Simulation summary

| formula | symmetry | system | experiment | theory | remark | result |
|---|---|---|---|---|---|---|
| TiPN3 | Amm2 | neutral missing P atom (V_P), supercell of 30 atoms | - | LDA | - | net spin moment of the cell 0.987 μB; largest spin moment on one atom 0.407 μB |
| Sc3SN2 | Immm | - | - | PBE | - | formation energy -1.79 eV per atom |
| intermetallic TiTaRu2 | P4/mmm | neutral missing Ta atom (V_Ta), 32-atom cell, μ_i = μ_i(pure element) | - | r2SCAN | - | formation energy 0.95 eV |
| InGaSe2 | P-3m1 | - | - | PBE+D3(BJ) | - | elastic constant C13 10.91 GPa; elastic constant C33 36.09 GPa; elastic constant C44 8.94 GPa |
| 1T-HfS2 | P-3m1 | 2D sheet, 2-layer-thick film | HfS2 (P-3m1): band gap 1.96 eV (n-type) | r2SCAN+D3(BJ) | - | calculated band gap 1.59 eV |
| yttrium scandium indium nitride Y2ScInN4 | R-3m | (11-20) surface plane, 6.7 Å thick film | - | HSEsol | - | calculated band gap 1.93 eV |
| InGaAlAs3 | Imm2 | (100) surface, 4.2 Å film | - | PBE | - | surface energy 0.45 J/m² |
| PbCdSeTe | R3m | (11-20) surface, 4.4 Å film | - | HSE06@PBE | - | ionization energy 5.67 eV |
| Zn2C | P42/mnm | (001) surface, 4.9 Å film | - | optB86b-vdW | - | work function 4.64 eV |
| Heusler TiRu2Al | Fm-3m | - | - | LDA | doubtful | density of states within about 0.4 eV of the Fermi level 0.713 states/eV per atom |
| Sn3S4Se2 | Cm | - | - | PBE+D3(BJ) | - | formation energy -0.47 eV per atom |
| GaAlSb2 | Cm | (010) surface, 8.3 Å film | - | PBEsol | - | surface energy 0.57 J/m² |
| orthorhombic OsB2 | Pmmn | (100) surface, 5.8 Å film | - | r2SCAN | doubtful: it includes the strain energy of another functional's geometry | surface energy 2.54 J/m² |
| ordered Sc0.5Ga0.5N | R-3m | (11-20) surface plane, 6.2 Å thick film | - | PBE | - | electron affinity 2.85 eV |
| TiTa2Nb2N5 | C2/m | - | - | MACE-MPA-0 (machine-learned potential) | - | shear modulus (Hill average) 75.44 GPa; Young's modulus (Hill average) 207.6 GPa |
| copper oxide CuO | P4_2/mmc | (101) surface plane, 10.2 Å thick film | - | r2SCAN | - | density of states within about 0.2 eV of the Fermi level 0.578 states/eV per atom |
| iron boride FeB | - | thin (010)-oriented layer, around 7 angstroms thick, outermost iron swapped out for cobalt | - | r2SCAN | - | magnetic moment 0.76 μB per atom |
| ordered In0.5Al0.5Sb | R3m | neutral Sb-on-Al antisite defect (Sb_Al), supercell of 28 atoms | - | BLYP | - | calculated gap between filled and empty levels 0.100 eV |
| Pd6Ge2Si | P-6 | - | - | rSCAN | - | density of states within about 0.4 eV of the Fermi level 0.212 states/eV per atom |
| GeSi2 | P3m1 | - | - | LDA | - | calculated gap between filled and empty levels 0.044 eV |
| BN | - | thin (110)-oriented layer, around 8 angstroms thick, outermost boron swapped out for indium | - | LDA | - | calculated band gap 0.00 eV |
| ordered Si0.5Ge0.25Sn0.25 | R3m | Si-site B (B_Si) (next to 1 Ge and 3 Sn), 1 out of 14 | - | r2SCAN | - | substitution energy 0.66 eV |
| Zr3SiC4 | P6_3mc | - | - | PBE | - | volume 14.3 Å³ per atom |
| B6P | R-3m | B-site Si (Si_B) (next to 5 B and 1 P), 1 out of 24 | - | r2SCAN | - | substitution energy 3.93 eV |
| ordered Sn0.75Ge0.25 | P-4m2 | - | - | GFN1-xTB (tight binding) | - | volume 31.1 Å³ per atom |
| vanadium ruthenium oxide VRuO4 | P2_1/c | (010) surface plane, 7.1 Å thick film | - | LDA | - | mean distance to the nearest neighbour 1.831 Å; distance between the film's outermost nuclei 6.338 Å; shortest distance between two atoms 1.696 Å |
| 1T-CrTe2 | - | - | - | rev-vdW-DF2 | - | volume 25.2 Å³ per atom |
| hexagonal HfB2 | - | - | volume 9.90 Å³/atom (diffraction) | PBE | - | volume 10.0 Å³ per atom |
| gallium indium aluminum nitride GaInAlN3 | C2/m | (100) surface plane, 15.0 Å thick film | - | PBEsol | - | electron affinity 6.46 eV |
| tantalum tungsten carbide Ta4WC5 | Immm | - | - | PET-OMat-S (machine-learned potential) | - | lowest optical phonon at the zone centre (negative if imaginary) 52.96 cm⁻¹ |
| Li4GeSiS6 | Cm | - | - | MACE-MPA-0 (machine-learned potential) | - | volume 20.4 Å³ per atom |
| molybdenum telluride MoTe2 | - | Te-site As (As_Te) in a sheet, x_As = 7.14% | - | WC | - | calculated widest gap near the Fermi level 1.021 eV; calculated gap between filled and empty levels 0.000 eV |